crystal; symmetry; system; functional; remark; result; lab value
LiAlVO4; Imma; -; r2SCAN+U; -; theoretical E_gap 1.3 eV; -
CaRu2As2; I4/mmm; -; r2SCAN; -; "shear modulus 58.6 GPa; modulus of elasticity in tension 148 GPa"; -
InCl3; Cmc21; -; PBE; -; "mass density 2.84 g/cm^3; ΔE vs. competing phases -269 meV/atom; E_coh 2.81 eV atom⁻¹"; InCl3 (C2/m): density 3.46 g/cm³ (298 K), cohesive energy 2.92 eV per atom (heats of formation)
Cs2SF6; Fm-3m; -; HSE06; -; theoretical minimum direct energy gap 5.25 eV; -
Hf(SO3)2; P21/c; -; r2SCAN; -; theoretical E_gap 4.4 eV; -
KAlS2; I4/mcm; -; r2SCAN+rVV10; -; "mass density 2.41 g/cm^3; ΔE vs. competing phases 44 meV/atom; E_coh 4.20 eV atom⁻¹"; -
Na2Mn(SO4)F2; P-1; element: Na; r2SCAN; -; energy above the convex hull with all sodium removed 20 meV/atom; -
AgO; Pm-3m; -; PBE; -; net magnetic moment μ 0.0 Bohr magnetons per atom; -
Ba4Al11Sn12; I-43m; -; r2SCAN+rVV10; -; net magnetic moment μ 0.0 Bohr magnetons per atom; -
NaCaBi; F-43m; -; r2SCAN+rVV10; -; "mass density 4.37 g/cm^3; E_coh 2.78 eV atom⁻¹"; -
Tl3PdBr5; Immm; -; r2SCAN+rVV10; -; "maximum atomic magnetic moment μ_max 0.86 Bohr magnetons; magnetic polarization J 0.00 T; energy gain of the FM state over the most stable alternative spin configuration -60.4 meV per magnetic atom"; -
NaGd2BS5; I4/mcm; -; PBE; -; "maximum atomic magnetic moment μ_max 6.89 Bohr magnetons; magnetic polarization J 0.00 T; energy gain of the FM state over the most stable alternative spin configuration -3 meV per magnetic atom"; -
P4N4Br8; I-4; -; r2SCAN+rVV10; -; atomic volume 25 Å3/atom; P4N4Br8 (Pnma): volume 26.63 Å³/atom (diffraction)
Ba2Ni5Ge4; C2/m; -; r2SCAN; -; heat of formation -0.5 eV atom⁻¹; -
NaAgFe2O4; P-3m1; element: Fe; PBEsol+U+V (U and V by linear response); -; maximum atomic moment m_max within PBEsol+U+V 3.95 Bohr magnetons; -
CoSb2-type RhP2; -; -; HSE06; -; theoretical minimum direct energy gap 1.16 eV; -
CrMoO4; C2/m; -; r2SCAN; -; "mass density 5.68 g/cm^3; ΔE vs. competing phases -16 meV/atom; E_coh 5.68 eV atom⁻¹"; -
BaRuP; P4/nmm; -; anisotropic Eliashberg theory in PBEsol; -; superconducting transition temperature from anisotropic Eliashberg theory 0.0 K; -
Rb2LiVCl6; R-3m; -; r2SCAN+U; -; heat of formation -2.0 eV atom⁻¹; -
Rb5Mn6F17; Immm; -; r2SCAN+U; -; "shear modulus 29 GPa; modulus of elasticity in tension 74 GPa"; -
ZrOF2; Imma; -; PBE; -; theoretical E_gap 4.5 eV; -
MnInCl3; Pm-3m; -; r2SCAN+U+rVV10; -; net magnetic moment μ 0.0 Bohr magnetons per atom; -
Ac2Pt3Si; R-3m; -; r2SCAN; -; net magnetic moment μ 0.0 Bohr magnetons per atom; -
NaSrBr3; R-3; -; r2SCAN+rVV10; -; atomic volume 33 Å3/atom; -
Y7ScO12; Pa-3; -; r2SCAN; -; atomic volume 15 Å3/atom; -
NbTeSe; C2/m; -; r2SCAN+D4; -; net magnetic moment μ 0.0 Bohr magnetons per atom; -
Ba2C2O; P-3m1; -; r2SCAN; -; theoretical E_gap 3.0 eV; -
Cs2Ni2PdS4; Fmmm; -; HSE06; -; theoretical E_gap 2.3 eV; -
UOs3B2; P6/mmm; -; r2SCAN; -; "DOS asymmetry about the Fermi level (excess of states just below over just above) 17 %; electronic density of states N(E) just above or just below EF, whichever is smaller 0.37 per eV per atom"; -
Mn2Ni3Si3; P63/mcm; -; r2SCAN; the magnetic order is undecided; net magnetic moment μ 0.9 Bohr magnetons per atom; -
SnBr2; Fm-3m; -; r2SCAN+rVV10; -; "mass density 4.90 g/cm^3; E_coh 2.88 eV atom⁻¹"; SnBr2 (Pnma): density 4.923 g/cm³, cohesive energy 193 kcal/mol (298 K)
ZnTe2O5; Pbcn; -; r2SCAN; -; heat of formation -1.2 eV atom⁻¹; -